Simulation summary

Task: estimate the GGA-PBEsol result for rhombohedral Al4C3 (uniaxial strain ε = +0.8% along [0001]).
Answer: single-crystal elastic constant C33 354.5 GPa, single-crystal elastic constant C44 103.4 GPa, energy relative to the unstrained structure 0.756 meV per atom, stress along the uniaxial loading direction (positive for tension) 2.791 GPa, Poisson's ratio (Voigt–Reuss–Hill average) 0.216 and polycrystalline longitudinal sound velocity 10.28 km s⁻¹

Q: What does GGA-PBEsol give for trigonal CaMg2SbAs [P-3m1] (superlattice period 2 + 2)?
A: The single-crystal elastic constant C33 is 77.52 GPa, the single-crystal elastic constant C44 is 35.44 GPa, the Poisson's ratio (Voigt–Reuss–Hill average) is 0.227, the polycrystalline longitudinal sound velocity is 4.878 km s⁻¹, the transverse wave speed cT in a polycrystalline solid is 2.900 km s⁻¹ and the θD from elastic constants is 325.3 K.

Task: estimate the GGA-PBEsol result for hexagonal Zr2RuC (zirconium ruthenium carbide) [P63/mmc].
Answer: single-crystal elastic constant C33 352.8 GPa, single-crystal elastic constant C44 60.89 GPa, Poisson's ratio (Voigt–Reuss–Hill average) 0.311, polycrystalline longitudinal sound velocity 6.075 km s⁻¹, transverse wave speed cT in a polycrystalline solid 3.183 km s⁻¹ and θD from elastic constants 428.0 K

Task: estimate the GGA-PBEsol result for ScAlN2 [P-4m2].
Answer: single-crystal elastic constant C33 226.9 GPa, single-crystal elastic constant C44 70.33 GPa, Poisson's ratio (Voigt–Reuss–Hill average) 0.346, polycrystalline longitudinal sound velocity 8.551 km s⁻¹, transverse wave speed cT in a polycrystalline solid 4.149 km s⁻¹ and θD from elastic constants 601.7 K

Q: What does GGA-PBEsol give for wurtzite BP (at a pressure of 4 GPa)?
A: The single-crystal elastic constant C33 is 492.8 GPa, the single-crystal elastic constant C44 is 136.2 GPa, the Poisson's ratio (Voigt–Reuss–Hill average) is 0.150, the polycrystalline longitudinal sound velocity is 11.54 km s⁻¹, the transverse wave speed cT in a polycrystalline solid is 7.405 km s⁻¹ and the θD from elastic constants is 1079 K.
In the lab, BP (F-43m) at ambient pressure shows a Poisson's ratio of 0.15 (polycrystal, derived from nanoindentation modulus and X-ray bulk modulus) and a Debye temperature of 985 K.

Q: What does GGA-PBEsol give for trigonal GaBP2 [P3m1] (biaxially strained by +1% in the (0001) plane)?
A: The single-crystal elastic constant C33 is 301.3 GPa, the single-crystal elastic constant C44 is 65.66 GPa, the energy relative to the unstrained structure is 2.218 meV per atom, the mean biaxial stress (tension positive) is 2.531 GPa, the Poisson's ratio (Voigt–Reuss–Hill average) is 0.198 and the polycrystalline longitudinal sound velocity is 7.502 km s⁻¹.

Q: What does GGA-PBEsol give for trigonal Au-Cu-In compound AuCu2In [P3m1]?
A: The single-crystal elastic constant C33 is 167.9 GPa, the single-crystal elastic constant C44 is 34.51 GPa, the free-carrier plasma energy averaged over all directions is 6.612 eV, the ωp (basal plane) is 6.337 eV, the c-axis Drude plasma frequency is 7.132 eV and the direction-averaged ρλ is 11.72 10⁻¹⁶ Ω m².

Task: estimate the GGA-PBEsol result for rhombohedral CsNbF6 (cesium niobium fluoride) [R-3].
Answer: single-crystal elastic constant C33 26.13 GPa, single-crystal elastic constant C44 3.73 GPa, Poisson's ratio (Voigt–Reuss–Hill average) 0.226, polycrystalline longitudinal sound velocity 2.229 km s⁻¹, transverse wave speed cT in a polycrystalline solid 1.327 km s⁻¹ and θD from elastic constants 166.1 K

Task: estimate the GGA-PBEsol result for tetragonal CdHgS2 (cadmium mercury sulfide) [P-4m2].
Answer: single-crystal elastic constant C33 72.13 GPa, single-crystal elastic constant C44 24.89 GPa, Poisson's ratio (Voigt–Reuss–Hill average) 0.375, polycrystalline longitudinal sound velocity 3.654 km s⁻¹, transverse wave speed cT in a polycrystalline solid 1.634 km s⁻¹ and θD from elastic constants 187.3 K

Q: What does GGA-PBEsol give for zircon-type YAsO4 [I41/amd]?
A: The single-crystal elastic constant C33 is 317.6 GPa, the single-crystal elastic constant C44 is 61.45 GPa, the Poisson's ratio (Voigt–Reuss–Hill average) is 0.318, the polycrystalline longitudinal sound velocity is 6.626 km s⁻¹, the transverse wave speed cT in a polycrystalline solid is 3.421 km s⁻¹ and the θD from elastic constants is 482.9 K.

Task: estimate the GGA-PBE result for w-BN [P63mc].
Answer: single-crystal elastic constant C33 1009 GPa, single-crystal elastic constant C44 330.8 GPa, Poisson's ratio (Voigt–Reuss–Hill average) 0.117, estimated Vickers hardness (empirical correlation) 57.78 GPa, polycrystalline longitudinal sound velocity 15.98 km s⁻¹ and transverse wave speed cT in a polycrystalline solid 10.53 km s⁻¹
Experimentally, it has a Knoop hardness of 3400 kgf/mm², or 33.34 GPa (wurtzite), a longitudinal speed of sound of 16000 m/s (wurtzite, orientational average, inelastic X-ray scattering) and a transverse speed of sound of 11450 m/s (wurtzite, orientational average, inelastic X-ray scattering). Experimentally, BN (cubic, F-43m) has a Poisson's ratio of 0.121 (298 K, isotropic aggregate average from single-crystal elastic constants).

Q: What does GGA-PBEsol give for hcp Lu?
A: The single-crystal elastic constant C33 is 101.0 GPa, the single-crystal elastic constant C44 is 34.89 GPa, the free-carrier plasma energy averaged over all directions is 4.406 eV, the ωp (basal plane) is 3.727 eV, the c-axis Drude plasma frequency is 5.520 eV and the direction-averaged ρλ is 9.366 10⁻¹⁶ Ω m².
In the lab, Lu (P63/mmc) shows a C33 of 80.9 GPa (single crystal) and a C44 of 26.8 GPa (295 K, measured values compiled by Hearmon).

Q: What does GGA-PBEsol give for khatyrkite (Al2Cu) (at a pressure of 1.5 GPa)?
A: The single-crystal elastic constant C33 is 205.2 GPa, the single-crystal elastic constant C44 is 30.20 GPa, the Poisson's ratio (Voigt–Reuss–Hill average) is 0.327, the polycrystalline longitudinal sound velocity is 6.209 km s⁻¹, the transverse wave speed cT in a polycrystalline solid is 3.149 km s⁻¹ and the θD from elastic constants is 433.0 K.
Experiment gives Al2Cu (I4/mcm) at ambient pressure a Poisson's ratio of 0.34 and a Debye temperature of 402 K (single crystal, from elastic constants, pulse-echo-overlap elastic constants at 4.2 K).

Q: What does GGA-PBEsol give for rhombohedral AlHfCN [R3m]?
A: The single-crystal elastic constant C33 is 476.0 GPa, the single-crystal elastic constant C44 is 79.89 GPa, the Poisson's ratio (Voigt–Reuss–Hill average) is 0.294, the polycrystalline longitudinal sound velocity is 6.453 km s⁻¹, the transverse wave speed cT in a polycrystalline solid is 3.486 km s⁻¹ and the θD from elastic constants is 526.9 K.

Task: estimate the GGA-PBEsol result for dolomite CaMgC2O6 [R-3].
Answer: single-crystal elastic constant C33 110.8 GPa, single-crystal elastic constant C44 41.04 GPa, Poisson's ratio (Voigt–Reuss–Hill average) 0.295, polycrystalline longitudinal sound velocity 7.397 km s⁻¹, transverse wave speed cT in a polycrystalline solid 3.990 km s⁻¹ and θD from elastic constants 603.1 K
Measurements on it find a C33 of 113 GPa (dolomite, 298 K), a C44 of 39.8 GPa (dolomite), a Poisson's ratio of 0.295 (dolomite), a longitudinal speed of sound of 7.05 km/s (dolomite, isotropic polycrystalline average), a transverse speed of sound of 4.23 km/s (dolomite) and a Debye temperature of 602.5 K (single crystal, 298 K, from elastic constants, Hill average from single-crystal elastic constants, ultrasonic pulse).

Task: estimate the GGA-PBEsol result for CaZn5 [P6/mmm].
Answer: single-crystal elastic constant C33 176.5 GPa, single-crystal elastic constant C44 50.45 GPa, Poisson's ratio (Voigt–Reuss–Hill average) 0.236, polycrystalline longitudinal sound velocity 4.730 km s⁻¹, transverse wave speed cT in a polycrystalline solid 2.782 km s⁻¹ and θD from elastic constants 358.6 K

Q: What does r²SCAN give for tetragonal W-Re compound W3Re [P42/mmc]?
A: The single-crystal elastic constant C33 is 611.3 GPa, the single-crystal elastic constant C44 is 107.9 GPa, the Poisson's ratio (Voigt–Reuss–Hill average) is 0.314, the polycrystalline longitudinal sound velocity is 5.156 km s⁻¹, the transverse wave speed cT in a polycrystalline solid is 2.686 km s⁻¹ and the θD from elastic constants is 356.6 K.
Experimentally, W0.75Re0.25 (alloy, A2 (bcc), Im-3m) has a Debye temperature of 351 K (calorimetric, low-temperature limit).

Task: estimate the GGA-PBEsol result for RhPtNiAl3 [P4mm].
Answer: single-crystal elastic constant C33 226.7 GPa, single-crystal elastic constant C44 111.5 GPa, free-carrier plasma energy averaged over all directions 5.397 eV, ωp (basal plane) 5.392 eV, c-axis Drude plasma frequency 5.406 eV and direction-averaged ρλ 12.13 10⁻¹⁶ Ω m²

Task: estimate the GGA-PBEsol result for Cd2STe [P-4m2].
Answer: single-crystal elastic constant C33 60.21 GPa, single-crystal elastic constant C44 19.44 GPa, Poisson's ratio (Voigt–Reuss–Hill average) 0.365, polycrystalline longitudinal sound velocity 3.579 km s⁻¹, transverse wave speed cT in a polycrystalline solid 1.653 km s⁻¹ and θD from elastic constants 179.8 K

Q: What does GGA-PBEsol give for trigonal Au-Pd-In compound AuPd2In [P-3m1]?
A: The single-crystal elastic constant C33 is 279.3 GPa, the single-crystal elastic constant C44 is 56.89 GPa, the free-carrier plasma energy averaged over all directions is 5.939 eV, the ωp (basal plane) is 6.002 eV, the c-axis Drude plasma frequency is 5.811 eV and the direction-averaged ρλ is 10.97 10⁻¹⁶ Ω m².

Task: estimate the GGA-PBEsol result for rhombohedral GeSe [R3m].
Answer: single-crystal elastic constant C33 57.29 GPa, single-crystal elastic constant C44 44.69 GPa, Poisson's ratio (Voigt–Reuss–Hill average) 0.213, polycrystalline longitudinal sound velocity 4.079 km s⁻¹, transverse wave speed cT in a polycrystalline solid 2.464 km s⁻¹ and θD from elastic constants 290.0 K

Task: estimate the GGA-PBEsol result for AlB2-type TiB2 [P6/mmm].
Answer: single-crystal elastic constant C33 476.3 GPa, single-crystal elastic constant C44 275.6 GPa, Poisson's ratio (Voigt–Reuss–Hill average) 0.119, polycrystalline longitudinal sound velocity 11.69 km s⁻¹, transverse wave speed cT in a polycrystalline solid 7.686 km s⁻¹ and θD from elastic constants 1234 K
Measurements on TiB2 (P6/mmm) find a C33 of 440 GPa (single crystal), a C44 of 260 GPa (single crystal, dynamic resonance), a Poisson's ratio of 0.11 (polycrystal), a longitudinal speed of sound of 11.4 km/s (polycrystal, 293 K, evaluation of measured elastic moduli), a transverse speed of sound of 7300 m/s (ceramic, about 1% porous, ultrasonic) and a Debye temperature of 1024 K.

Task: estimate the GGA-PBEsol result for rhombohedral GaBAs2 [R3m] (biaxially strained by -0.75% in the (0001) plane).
Answer: single-crystal elastic constant C33 234.1 GPa, single-crystal elastic constant C44 58.43 GPa, energy relative to the unstrained structure 1.629 meV per atom, mean biaxial stress (tension positive) -1.593 GPa, Poisson's ratio (Voigt–Reuss–Hill average) 0.223 and polycrystalline longitudinal sound velocity 5.871 km s⁻¹

Task: estimate the GGA-PBEsol result for anatase-type ZrO2 [I41/amd].
Answer: single-crystal elastic constant C33 219.1 GPa, single-crystal elastic constant C44 18.61 GPa, Poisson's ratio (Voigt–Reuss–Hill average) 0.402, polycrystalline longitudinal sound velocity 7.005 km s⁻¹, transverse wave speed cT in a polycrystalline solid 2.839 km s⁻¹ and θD from elastic constants 395.1 K
Experimentally, ZrO2 (phase not stated) has a Poisson's ratio of 0.31 (298 K), a longitudinal speed of sound of 7020 m/s, or 7.02 km/s (ceramic, sample density 5.70 g/cm3) and a transverse speed of sound of 3660 m/s (ceramic, sample density 5.70 g/cm3).

Q: What does GGA-PBEsol give for tetragonal Ru-Ir compound RuIr [P4/mmm]?
A: The single-crystal elastic constant C33 is 616.6 GPa, the single-crystal elastic constant C44 is 292.4 GPa, the free-carrier plasma energy averaged over all directions is 10.04 eV, the ωp (basal plane) is 10.08 eV, the c-axis Drude plasma frequency is 9.944 eV and the direction-averaged ρλ is 3.928 10⁻¹⁶ Ω m².

Task: estimate the GGA-PBEsol result for tetragonal Ga3P2As [I-4m2].
Answer: single-crystal elastic constant C33 125.1 GPa, single-crystal elastic constant C44 62.51 GPa, Poisson's ratio (Voigt–Reuss–Hill average) 0.241, estimated Vickers hardness (empirical correlation) 7.487 GPa, polycrystalline longitudinal sound velocity 5.638 km s⁻¹ and transverse wave speed cT in a polycrystalline solid 3.292 km s⁻¹

Task: estimate the r²SCAN result for trigonal HfTi3Al2C2 (hafnium titanium aluminum carbide) [P3m1].
Answer: single-crystal elastic constant C33 282.5 GPa, single-crystal elastic constant C44 116.0 GPa, Poisson's ratio (Voigt–Reuss–Hill average) 0.176, polycrystalline longitudinal sound velocity 7.284 km s⁻¹, transverse wave speed cT in a polycrystalline solid 4.567 km s⁻¹ and θD from elastic constants 613.2 K

Q: What does GGA-PBEsol give for trigonal AlBNP [P3m1]?
A: The single-crystal elastic constant C33 is 393.5 GPa, the single-crystal elastic constant C44 is 78.26 GPa, the Poisson's ratio (Voigt–Reuss–Hill average) is 0.226, the polycrystalline longitudinal sound velocity is 10.39 km s⁻¹, the transverse wave speed cT in a polycrystalline solid is 6.180 km s⁻¹ and the θD from elastic constants is 904.2 K.

Task: estimate the GGA-PBEsol result for wurtzite SiGe (biaxially strained by -2.4% in the (0001) plane).
Answer: single-crystal elastic constant C33 208.4 GPa, single-crystal elastic constant C44 44.73 GPa, energy relative to the unstrained structure 16.70 meV per atom, mean biaxial stress (tension positive) -5.388 GPa, Poisson's ratio (Voigt–Reuss–Hill average) 0.246 and polycrystalline longitudinal sound velocity 6.526 km s⁻¹

Task: estimate the GGA-PBEsol result for delafossite AgInO2 [R-3m] (biaxially strained by +1.5% in the (0001) plane).
Answer: single-crystal elastic constant C33 300.5 GPa, single-crystal elastic constant C44 12.24 GPa, energy relative to the unstrained structure 3.357 meV per atom, mean biaxial stress (tension positive) 2.787 GPa and Poisson's ratio (Voigt–Reuss–Hill average) 0.376

Q: What does GGA-PBEsol give for trigonal CdBeSeTe [P3m1]?
A: The single-crystal elastic constant C33 is 124.1 GPa, the single-crystal elastic constant C44 is 19.13 GPa, the Poisson's ratio (Voigt–Reuss–Hill average) is 0.321, the polycrystalline longitudinal sound velocity is 3.765 km s⁻¹, the transverse wave speed cT in a polycrystalline solid is 1.933 km s⁻¹ and the θD from elastic constants is 220.5 K.

Task: estimate the GGA-PBEsol result for trigonal AlBP2 [P3m1].
Answer: single-crystal elastic constant C33 303.3 GPa, single-crystal elastic constant C44 54.93 GPa, Poisson's ratio (Voigt–Reuss–Hill average) 0.228, estimated Vickers hardness (empirical correlation) 10.88 GPa, polycrystalline longitudinal sound velocity 8.821 km s⁻¹ and transverse wave speed cT in a polycrystalline solid 5.237 km s⁻¹